Calculated properties

PBEsol gives TiRh₂Al in I4/mmm a resistivity times mean free path, ρλ (in the basal plane) of 87.79 10⁻¹⁶ Ω m², a resistivity times mean free path, ρλ (along c) of 5.514 10⁻¹⁶ Ω m², a Poisson's ratio (Hill average) of 0.303, a longitudinal speed of sound in a polycrystal of 6.419 km/s, a transverse speed of sound in a polycrystal of 3.414 km/s and an elastic Debye temperature of 473.0 K. optB86b-vdW predicts that half-Heusler YPdSb in F-43m (-3.6% biaxial strain in the (001) plane) has an energy relative to the unstrained cell of 32.40 meV/atom and a mean in-plane stress, positive in tension of -6.342 GPa. rSCAN gives Ba₂GeSe₄ in P2₁/m (remark: doubtful: it includes the strain energy of another functional's geometry) a formation energy of -1.58 eV/atom. G0W0+BSE predicts that chalcopyrite MgSiN2 in I-42d (at 5 GPa) has a refractive index at 589 nm with excitons of 2.092. HSE06+D3(BJ) predicts that HfSnTe₄ in C2/m has a formation energy of -0.53 eV/atom. optB86b-vdW+SOC predicts that LuNi4Au in F-43m has a density of states within about 0.2 eV of the Fermi level of 1.105 states/eV per atom. r2SCAN+D3(BJ) gives HgAl₄As₄S in R3m a hole mass (harmonic mean over directions) of 0.272 m_e. When ScTe (P63/mmc) is measured, the volume is 24.71 Å³/atom (293 K, diffraction). r²SCAN predicts that ScTe in P6̄m2 has a volume of 25.5 Å³/atom.